Calculated properties

tetragonal CaTiO3 (space group I4/mcm)
functional: MACE-MPA-0 (machine-learned potential)
volume: 11.5 Å³/atom
observed: volume 11.76 Å³/atom (298 K, diffraction)

Sc₄In₂YGaN₈ (space group Immm, orthorhombic)
functional: DFT (PBE)
volume: 12.2 Å³/atom

scandium aluminum indium nitride (Sc₂AlIn₃N₆) (space group P1, triclinic)
functional: MACE-MPA-0 (machine-learned potential)
volume: 14.6 Å³/atom

cubic BZO (space group Pm3̄m, cubic)
functional: optB88-vdW
volume: 15.1 Å³/atom
observed: volume 14.73 Å³/atom (diffraction)

Ce2O2Te (space group I4/mmm)
functional: MACE-MPA-0 (machine-learned potential)
volume: 21.0 Å³/atom
observed: volume 21.57 Å³/atom (diffraction)

Hf2ZrSn3N8 (space group C2/m)
functional: DFT (PBE)
volume: 13.7 Å³/atom

KLaHfTiO₆ (space group F4̄3m, cubic)
functional: SevenNet-l3i5 (machine-learned potential)
volume: 13.1 Å³/atom

Al₅As₂PSb₂ (space group C2, monoclinic)
functional: DFT (PBE)
volume: 25.4 Å³/atom

Pb₃Si₂C₃ (space group P3m1, trigonal)
functional: rev-vdW-DF2
volume: 17.8 Å³/atom

Ta₂O₅ (tantala) (space group Pmmn, orthorhombic)
functional: MACE-MPA-0 (machine-learned potential)
volume: 14.2 Å³/atom
observed: Ta2O5 (Pmmm): volume 12.73 Å³/atom (diffraction)

intermetallic PtCd₂Zn (space group P4/mmm, tetragonal)
functional: DFT (PBEsol)
volume: 17.2 Å³/atom

zincblende aluminum arsenide
functional: DFT (PBE)
remark: doubtful
volume: 23.6 Å³/atom
observed: volume 22.67 Å³/atom (diffraction)

thulium cadmium sulfide (Tm₂CdS₄) (space group Fd3̄m, cubic)
functional: DFT-LDA
volume: 23.3 Å³/atom

tantalum niobium phosphide (TaNbP₂) (space group Pc, monoclinic)
functional: DFT (PBE)
volume: 16.0 Å³/atom

indium gallium aluminum antimonide (In₂GaAl₂Sb₅) (space group R3m, rhombohedral)
functional: PET-MAD-S 1.6 (machine-learned potential)
volume: 31.5 Å³/atom

AgBi2S3Br (space group P21/m)
functional: DFT (PBEsol)
volume: 23.3 Å³/atom